Crystal & Symmetry & lab value & Theory & V/N [A^3/atom] \\
\hline
ZrGeO4 & Cmmm & ZrGeO4 (I41/a): volume 10.41 Å³/atom (diffraction) & DFT-PBEsol & 11.1 \\